tetragonal HgCuSTe (P-4m2, tetragonal) | DFT-PBE | crystallographic density Dx: 6.819 g/cm³ | average nearest-neighbour interatomic distance: 2.471 angstrom | unit-cell parameter a: 4.042 angstrom | c-axis length: 12.63 angstrom | average of the 4 shortest interatomic distances from the Cu site: 2.442 angstrom
rock-salt VN (Fm-3m, cubic) | DFT (LDA) (remark: without LO-TO splitting) | ω_max(Γ): 407 cm⁻¹
orthorhombic Sr2Cu3InO7 (Pmmm, orthorhombic) | PET-MAD-S 1.6 (machine-learned potential) | atomic volume: 12 Å3/atom
rhombohedral Ge3Hf3N8 (R-3m, rhombohedral) | SevenNet-l3i5 (machine-learned potential) (remark: without LO-TO splitting) | ω_max(Γ): 714 cm⁻¹
KTlMnO2 (Ama2) | DFT (r2SCAN) | largest atomic spin magnetic moment: 4.280 μ_B
cubic Sr3CdF8 (Pm-3m, cubic), same cell size and shape as Ca3CdF8 | HSE06@PBE | theoretical energy band gap: 7.4 eV
Mo6Co7 μ phase, under biaxial strain of +1.6% in the (0001) plane | DFT-PBEsol | atomic volume: 13 Å3/atom [observed: unstrained Mo6Co7 (R-3m): volume = 12.90 Å³/atom (diffraction)]
orthorhombic Ag5InSn2 (Pmm2, orthorhombic) | DFT-PBE | E_f: 0.0 eV/atom
trigonal MnVAsPb (P3m1, trigonal) | DFT-PBEsol | density of states within about 0.2 eV of the Fermi energy: 0.742 states/eV per atom | ⟨vF⟩: 1.841 10⁵ m/s | spin polarisation near the Fermi level: -38.00 % | largest atomic spin magnetic moment: 2.733 μ_B
Ga2Al3P5 (I-4m2), at 4.5 GPa | SCAN | atomic volume: 19 Å3/atom
rhombohedral CuCoMn3O6 (R-3c, rhombohedral) | DFT (r2SCAN) | total magnetic moment per atom: 1.4 μB/atom
monoclinic InGa4Al3N8 (Cm, monoclinic), +2% uniaxial strain parallel to [001] | DFT-PBE | atomic volume: 12 Å3/atom
GeSb2Se4, 2D slab | HSE06@PBE (remark: doubtful) | electron affinity χ: 5.3 eV
orthorhombic Au3Ag3In2 (Pmm2, orthorhombic) | PET-MAD-S 1.6 (machine-learned potential) (remark: without LO-TO splitting) | ω_max(Γ): 173 cm⁻¹
orthorhombic CuSnO2 (Imma, orthorhombic) | PBE+D3(BJ) (remark: not the ground state) | crystallographic density Dx: 5.322 g/cm³ | average nearest-neighbour interatomic distance: 2.025 angstrom | unit-cell parameter a: 5.375 angstrom | cell parameter along the b axis: 5.467 angstrom | c-axis length: 9.100 angstrom | average of the 4 shortest interatomic distances from the Cu site: 1.951 angstrom
trigonal InGaN2 (P3m1, trigonal) | vdW-DF | minimum optical phonon frequency ω_min at the Γ point (imaginary modes negative): 96.71 cm⁻¹
tetragonal YTaO4 (P-4m2, tetragonal), under an applied pressure of 4 GPa | MACE-MPA-0 (machine-learned potential) | atomic volume: 11 Å3/atom [observed: YTaO4 (P2/c) at ambient pressure: volume = 12.22 Å³/atom (diffraction)]
monoclinic Mg2Cd2ZnHgTe6 (C2, monoclinic), under biaxial strain of +0.5% in the (100) plane | DFT (r2SCAN) | first-shell Cd bond distance (max.): 2.841 angstrom | strain along the (100) plane normal: -0.653 %
monoclinic MnZnS2 (Cm, monoclinic) | DFT-PBEsol (remark: doubtful) | electron effective mass m*: 1.21 m_e
GaAlAsSb (Pmm2), -2% uniaxial strain along [100] | MACE-MPA-0 (machine-learned potential) | strain energy Es: 2.735 meV/atom | uniaxial stress (tension positive): -1.651 GPa
tetragonal InGa2As3 (I-4m2, tetragonal), under biaxial strain of +1.6% in the (001) plane | GFN1-xTB (tight binding) | strain energy Es: 2.761 meV/atom | average in-plane stress (σxx + σyy)/2 (tensile > 0): 1.099 GPa
tetragonal HfSn3Se8 (I-42m, tetragonal), under biaxial strain of +1.5% in the (001) plane | DFT-PBEsol | density of states within about 0.4 eV of the Fermi energy: 0.323 states/eV per atom | strain energy Es: 4.264 meV/atom | average in-plane stress (σxx + σyy)/2 (tensile > 0): 1.792 GPa
rhombohedral Eu2GaAl3 (R-3m, rhombohedral), under biaxial strain of -0.75% in the (0001) plane | DFT-PBEsol | total magnetic moment per atom: 2.3 μB/atom
C15 LaMg2 (Fd-3m) | DFT (r2SCAN) | crystallographic density Dx: 3.676 g/cm³ | average nearest-neighbour interatomic distance: 3.284 angstrom | unit-cell parameter a: 8.783 angstrom | average of the 6 shortest interatomic distances from the Mg site: 3.105 angstrom [observed: density = 3.677 g/cm³, a = 8.77 Å (Cu2Mg type (C15))]